[rev-vdW-DF2] Ge2SSe (Amm2): calculated smallest valence-to-conduction band gap at the same k-point = 0.782 eV; vs experimental value: Ge2SSe (alloy, Pnma): smallest direct gap 1.38 eV (polarised absorption and photoreflectance)
[HSE06@PBE] BiAlS3 (R3c, No. 161): calculated smallest valence-to-conduction band gap at the same k-point = 2.481 eV
[HSE06@PBE] HfZrSnSe6 (P3m1, No. 156): calculated smallest valence-to-conduction band gap at the same k-point = 1.841 eV
[RPBE] MgCdSe2 (R3m), -0.5% biaxial strain in the (10-10) plane: calculated smallest valence-to-conduction band gap at the same k-point = 1.324 eV
[HSE] InAlPAs (Pmm2, No. 25): calculated smallest valence-to-conduction band gap at the same k-point = 1.810 eV
[HSEsol] ZrTiO4 (I-4m2, No. 119): calculated smallest valence-to-conduction band gap at the same k-point = 3.865 eV; vs experimental value: ZrTiO4 (alloy, Pbcn): band gap 3.65 eV (diffuse reflectance at room temperature)
[HSE03] InGa2As3 (I-4m2, No. 119): calculated smallest valence-to-conduction band gap at the same k-point = 0.758 eV
[GGA-PBEsol] InGaAl2O6 (Cm, No. 8), under biaxial strain of +1.5% in the (010) plane: calculated smallest valence-to-conduction band gap at the same k-point = 2.630 eV
[GW (G0W0@PBE)] ZrS2 (P42/nmc): calculated smallest valence-to-conduction band gap at the same k-point = 1.618 eV
[HSEsol] ZrSe2 (P-3m1) (remark: doubtful: the step to a band edge, which was taken from another method's bands, may not hold here): calculated smallest valence-to-conduction band gap at the same k-point = 1.633 eV; vs experimental value: smallest direct gap 1.61 eV
[GW (G0W0@PBEsol)] Ga3AlP4 (P3m1, No. 156), -1% uniaxial strain parallel to [0001]: calculated smallest valence-to-conduction band gap at the same k-point = 2.216 eV
[PBE0@PBE] Ge2SiN4 (Imma, No. 74): calculated smallest valence-to-conduction band gap at the same k-point = 4.336 eV
[HSE06@PBE] SnWO5 (I4mm, No. 107), pressure: 6 GPa: calculated smallest valence-to-conduction band gap at the same k-point = 4.244 eV
[r²SCAN] Sn4Se5S3 (Cm, No. 8), under biaxial strain of +1% in the (010) plane: calculated smallest valence-to-conduction band gap at the same k-point = 0.669 eV
[revPBE] TlBr, two-dimensional (2D) nanosheet, biaxially strained in plane by +0.8%: calculated smallest valence-to-conduction band gap at the same k-point = 3.169 eV
[GGA-PBEsol] Sr3ZrSn2O9 (P4/mmm, No. 123): calculated smallest valence-to-conduction band gap at the same k-point = 2.229 eV
[GGA-PBEsol] Cd2Zn2S3Se (P3m1, No. 156), under biaxial strain of +1.5% in the (0001) plane: calculated smallest valence-to-conduction band gap at the same k-point = 0.788 eV
[optB88-vdW] ZrPtS2Se2 (P2/m, No. 10): calculated smallest valence-to-conduction band gap at the same k-point = 0.661 eV
[GGA-PBEsol] HfTiS2Se2, two-dimensional (2D) nanosheet, biaxially strained in plane by +1.6% (remark: doubtful: the gap is so narrow that the bands may be crossed or inverted): calculated smallest valence-to-conduction band gap at the same k-point = 0.057 eV
[GGA-PBEsol] CsLiMoSe4 (F-43m): calculated smallest valence-to-conduction band gap at the same k-point = 1.286 eV
[GW (G0W0@PBEsol)] ZnTe, under biaxial strain of +1% in the (001) plane: calculated smallest valence-to-conduction band gap at the same k-point = 2.128 eV; vs experimental value: unstrained ZnTe (F-43m): band gap 2.39 eV (2 K)
[HSE06@PBE] Ge4SSe2Te (Pm, No. 6), +1.5% uniaxial strain parallel to [010]: calculated smallest valence-to-conduction band gap at the same k-point = 0.868 eV
[GW (G0W0@PBE)] cubic perovskite CaSnO3 (Pm-3m), on the lattice of PbSnO3: calculated smallest valence-to-conduction band gap at the same k-point = 3.894 eV
[GGA-PBEsol] CdZn5O6 (Cm, No. 8): calculated smallest valence-to-conduction band gap at the same k-point = 0.385 eV
[HSE06@PBE] AsNbO4 (Pmn21, No. 31), +2.4% [001] uniaxial strain, lateral dimensions fixed: calculated smallest valence-to-conduction band gap at the same k-point = 4.154 eV
[HSE06@PBE] Al5GaN6 (P31m, No. 157), -4.5% uniaxial strain parallel to [0001]: calculated smallest valence-to-conduction band gap at the same k-point = 5.026 eV
[HSE] LaI3 (P63/m): calculated smallest valence-to-conduction band gap at the same k-point = 3.085 eV
[HSE06@PBE] Mg6N2PSb (P4/mmm, No. 123), -3.6% uniaxial strain parallel to [110]: calculated smallest valence-to-conduction band gap at the same k-point = 1.761 eV
[HSE06@PBE] BaSrHf2O6 (P4/mmm), +2% uniaxial strain along [110] (remark: doubtful: the cells may differ in a second way, such as a distortion that only some of them made, so their differences needn't come from the stated change): calculated smallest valence-to-conduction band gap at the same k-point = 5.572 eV
[GLLB-SC] cubic HfO2: calculated smallest valence-to-conduction band gap at the same k-point = 6.557 eV; vs experimental value: HfO2 (monoclinic, P21/c): smallest direct gap 5.61 eV (powder, 300 K, diffuse reflectance)
[PBE0@PBE] CdCl2-type CdBr2: calculated smallest valence-to-conduction band gap at the same k-point = 4.756 eV; vs experimental value: band gap 4.5 eV
[HSE06@PBE] W2MoO9 (Cmmm, No. 65), under biaxial strain of +1.2% in the (001) plane: calculated smallest valence-to-conduction band gap at the same k-point = 2.510 eV